Volume: calculated and measured

LiHgPO4 (P-421m). Calculations give 12.17 Å³/atom with r2SCANh, 12.25 Å³/atom with r²SCAN and 12.06 Å³/atom with r2SCAN+rVV10. Experiment gives 12.14 Å³/atom (293 K, diffraction).

anti-Th3P4-type Y4Sb3. Calculations give 27.87 Å³/atom with GGA-PBE, 28.05 Å³/atom with r²SCAN and 27.72 Å³/atom with r2SCAN+rVV10. Experiment gives 26.47 Å³/atom (diffraction).

Hg3Te2Cl2 (I213). Calculations give 29.02 Å³/atom with GGA-PBEsol, 31.35 Å³/atom with HSE and 30.23 Å³/atom with r²SCAN. Measurements give 29.01 Å³/atom (diffraction).

EuIr2B2 (Fddd). Calculations give 15.4 Å³/atom with PBE+U, 15.02 Å³/atom with r²SCAN and 15.18 Å³/atom with GGA-PBE. Experiment gives 14.99 Å³/atom (diffraction).

Li3AuS2 (Ibam). Calculations give 16.91 Å³/atom with GGA-PBEsol, 17.09 Å³/atom with r²SCAN and 17.09 Å³/atom with HSE. Measurements give 17.04 Å³/atom (153 K, diffraction).

RbCuUS3 (Cmcm). Calculations give 25.27 Å³/atom with r²SCAN. In the lab it is 24.64 Å³/atom (153 K, diffraction).

Pr2OSe2 (P21/c). Calculations give 23.93 Å³/atom with HSE and 24.08 Å³/atom with r²SCAN. In the lab it is 23.31 Å³/atom (diffraction).

Sr8Mn3N9 (P21/c). Calculations give 18.14 Å³/atom with r²SCAN. Measurements give 18.43 Å³/atom (293 K, diffraction).